## ScAl3N4 (space group P3m1)
r2SCAN results
hole mass (harmonic mean over directions): 1.377 m_e

## antifluorite lithium telluride
r2SCAN+D3(BJ) results
volume: 22.5 Å³/atom
lab value: volume 22.93 Å³/atom (diffraction)

## Sr2HfZrO6 (space group P4/mmm)
revTPSS results
remark: doubtful: it includes the strain energy of another functional's geometry
formation energy: -3.34 eV/atom

## CoCu (space group P-6m2), uniaxial strain ∥ [11-20]: +2%
RPBE results
density of states within about 0.2 eV of the Fermi level: 0.941 states/eV per atom
mean Fermi velocity: 3.332 10⁵ m/s
spin polarisation near the Fermi level: -65.32 %
largest spin moment on one atom: 1.684 μB
energy relative to the unstrained cell: 2.201 meV/atom
uniaxial stress, positive in tension: 2.857 GPa